{"formula": "CoTi", "case": "(110) film, about 8 Å thick, with Pt for the outermost Ti", "xc": "revPBE", "WF [eV]": 4.7}
{"formula": "GeSiCSn", "sg": "R3m", "xc": "PBEsol", "average DOS within approximately ±0.4 eV of the Fermi level [states/eV per atom]": 0.063}
{"formula": "β-silicon nitride", "case": "(0001) surface, d_slab = 7.3 Å", "xc": "rev-vdW-DF2", "computed VBM–CBM gap [eV]": 1.9, "measured": "bulk Si3N4 (amorphous): band gap = 5.0 eV (298 K)"}
{"formula": "In2CTe", "sg": "R3m", "case": "(11-20) surface, 5.9 Å film", "xc": "PBE", "conduction band minimum below the vacuum level [eV]": 4.1}
{"formula": "CdPbO2", "sg": "P21/m", "case": "(010) surface, 6.0 Å film", "xc": "MACE-MPA-0 (machine-learned potential)", "surface energy σ [J m⁻²]": 0.4}
{"formula": "BaSrNiWO6", "sg": "F-43m", "xc": "r2SCAN", "maximum site-projected spin moment [μ_B]": 1.714}
{"formula": "delafossite PtCoO2", "xc": "r2SCAN+rVV10", "computed VBM–CBM gap [eV]": 0.0, "measured": "band gap = 0 eV (delafossite 3R, metallic, no gap)"}
{"formula": "Ga2NP", "sg": "P3m1", "xc": "PBEsol", "average DOS within approximately ±0.2 eV of the Fermi level [states/eV per atom]": 0.086}
{"formula": "PtCuAl4", "sg": "I422", "case": "(100) surface, d_slab = 9.1 Å", "xc": "WC", "remark": "doubtful", "average DOS within approximately ±0.2 eV of the Fermi level [states/eV per atom]": 0.352}
{"formula": "ScY2AlO6", "sg": "P-6m2", "xc": "MACE-MPA-0 (machine-learned potential)", "volume per atom [Å³ per atom]": 13}
{"formula": "La6PbSn", "sg": "P4/mmm", "case": "La-site Ca (Ca_{La}) (next to 8 La, 2 Pb and 2 Sn), 16.7% Ca substitution", "xc": "PBE", "average DOS within approximately ±0.4 eV of the Fermi level [states/eV per atom]": 1.209}
{"formula": "Zn2InAl3O8", "sg": "Cm", "case": "Cu substituting for Zn (site 2 of 2), 1 in 4", "xc": "HSE06", "remark": "doubtful", "computed widest gap in the density of states around E_F [eV]": 2.567}
{"formula": "NbMoS4", "sg": "Pmma", "xc": "PBE+D3(BJ)", "average DOS within approximately ±0.4 eV of the Fermi level [states/eV per atom]": 0.452}
{"formula": "cubic cadmium sulfide", "sg": "F-43m", "case": "(110) surface, d_slab = 10.5 Å", "xc": "HSE06@PBE", "computed smallest valence-to-conduction band gap at the same k-point [eV]": 2.373, "measured": "bulk CdS (sphalerite, F-43m): band gap = 2.42 eV (298 K)"}
{"formula": "Fe2CoNi", "sg": "P4/mmm", "case": "(110) surface, d_slab = 8.2 Å", "xc": "MACE-MPA-0 (machine-learned potential)", "surface energy σ [J m⁻²]": 2.2}
{"formula": "NbWS2Se2", "sg": "P-6m2", "case": "P substituting for S, 25% P", "xc": "PBE+D3(BJ)", "mean distance between the dopant and its 3 nearest neighbours [angstrom]": 2.411, "relative change in mean atomic volume [%]": -2.622}
{"formula": "rocksalt lead telluride", "sg": "Fm-3m", "xc": "PET-OMAD-S (machine-learned potential)", "volume per atom [Å³ per atom]": 33, "measured": "volume = 33.60 Å³/atom (diffraction)"}
{"formula": "AuPS4", "sg": "I-4", "case": "(100) surface, d_slab = 6.6 Å", "xc": "PBE", "conduction band minimum below the vacuum level [eV]": 5.1}
{"formula": "Na2PdC2", "sg": "P-3m1", "case": "(11-20) surface, d_slab = 6.7 Å", "xc": "r2SCAN", "average nearest-neighbor distance [angstrom]": 1.895, "slab thickness between the outermost nuclei [angstrom]": 4.593, "minimum atomic pair distance r_min [angstrom]": 1.264}
{"formula": "AgGaAsBr", "sg": "Cc", "xc": "PBEsol", "minimum atomic pair distance r_min [angstrom]": 2.394}
{"formula": "SbBiSeTe2", "sg": "R3m", "xc": "HSE06@PBE", "remark": "doubtful: the gap is so narrow that the bands may be crossed or inverted", "computed smallest valence-to-conduction band gap at the same k-point [eV]": 0.042}
{"formula": "SnBiSbTe4", "sg": "R3m", "xc": "rev-vdW-DF2", "volume per atom [Å³ per atom]": 33}
{"formula": "NbWGeSi3", "sg": "Amm2", "case": "neutral missing Si atom (v_{Si}) (next to 3 Ge, 3 Nb, 2 Si and 2 W), supercell size: 36 atoms", "xc": "PBEsol", "average DOS within approximately ±0.4 eV of the Fermi level [states/eV per atom]": 0.363}
{"formula": "TiGeSi", "sg": "Imm2", "xc": "LDA", "remark": "doubtful: it includes the strain energy of another functional's geometry", "ΔE_f [eV per atom]": -0.4}